Simulation summary

formula & space group & system & theory & remark & result & observed \\
\hline
monoclinic CaCuSbTe3 & P2_1/m & - & GGA-PBEsol & - & cell volume per atom 28.3 Å³/atom & - \\
hexagonal AuCuIn & P-6m2 & - & PET-OMat-S (machine-learned potential) & - & cell volume per atom 17.9 Å³/atom & - \\
rhombohedral Sc4LiCu2Zn & R-3m & - & r²SCAN+SOC & - & cell volume per atom 18.0 Å³/atom & - \\
monoclinic Nb3VAs4Te4 & C2 & - & mBEEF & - & net spin moment 0.18 μB per atom & - \\
trigonal BaIrGeO6 & P312 & - & r²SCAN & - & unit-cell parameter a 5.127 angstrom; lattice parameter c 5.795 angstrom; density 6.269 g/cm³; average nearest-neighbor distance ⟨dNN⟩ 1.997 angstrom & - \\
Y5Zr3N8 & R-3m & - & PET-MAD-S 1.6 (machine-learned potential) & - & arithmetic mean of the Voigt and Reuss shear moduli 140.5 GPa; Young's modulus (Voigt–Reuss–Hill average) 332.6 GPa; elastic modulus C11 357.4 GPa; elastic modulus C12 79.63 GPa; elastic modulus C13 86.07 GPa; elastic modulus C33 358.6 GPa & - \\
Ag2PtI3Br & Amm2 & on the lattice of K2PtI3Br & r²SCAN & without LO-TO splitting & highest Γ-point phonon frequency 227 cm⁻¹ & - \\
Mg2PbZnTe4 & Pm & - & r²SCAN & - & strong optical absorption onset E_onset at 10 μm⁻¹ 2.250 eV; reflectivity R(λ = 589 nm) 31.02 %; RI at 589 nm 3.487; optical extinction coefficient at a wavelength of 589 nm 0.297; RI at 193 nm 1.517; optical extinction coefficient at a wavelength of 193 nm 2.169 & - \\
Al5N3PAs & R3m & on the lattice of Ga5N3PAs & DFT-LDA & - & calculated bandgap 0.00 eV & - \\
stannite Cu2ZnGeSe4 & I-42m & +1% uniaxial strain along [110] & r²SCAN & - & cell volume per atom 21.9 Å³/atom & unstrained Cu2ZnGeSe4 (I-42m): volume 21.73 Å³/atom (diffraction) \\
tetragonal ZrNbO4 & I-4m2 & - & r²SCAN & - & DOS near EF (about ±0.2 eV) 0.773 states/eV per atom & - \\
orthorhombic Zn4InPbSi2As8 & Amm2 & - & r²SCAN & - & DOS near EF (about ±0.4 eV) 0.298 states/eV per atom & - \\
orthorhombic Fe2CoNiB4 & Amm2 & (010) in-plane biaxial strain of +1%, no out-of-plane cell relaxation & GGA-PBEsol & - & net spin moment 0.15 μB per atom & - \\
cubic MnCoZn6 & Fm-3m & - & MS-B86bl & - & calculated bandgap 0.00 eV & - \\
tetragonal Mn4FePtNi4 & P4mm & - & r²SCAN & - & incompressibility 164 GPa & - \\
orthorhombic Au2FeGeSe4 & Pmn2_1 & - & PET-OMat-S (machine-learned potential) & not the ground state; doubtful: it relaxed to a cell whose proportions differ from the given one's by over 8% & cell volume per atom 26.4 Å³/atom & - \\